Calculated properties

Formula  Case  experiment  Theory  Result
cubic TaC  -0.5% biaxial strain in the (001) plane  unstrained TaC (Fm-3m): resistivity 25 μΩ cm (295 K, handbook value), electron–phonon coupling constant 0.62; unstrained TaC (fcc, Fm-3m): resistivity 30 μΩ cm (pyrolytic deposit)  r2SCAN meta-GGA  lowest zone-centre optic mode frequency (negative when imaginary) 537.6 cm⁻¹; ρab (phonon-limited, 300 K) 17.98 μΩ cm; phonon contribution to the c-axis resistivity at 300 K 20.14 μΩ cm; EPC constant λ 0.942; mean free path of electrons at 300 K 3.842 nm
D022 Al₃Nb  -  -  PET-MAD-S 1.6 (machine-learned potential)  lowest zone-centre optic mode frequency (negative when imaginary) 184.1 cm⁻¹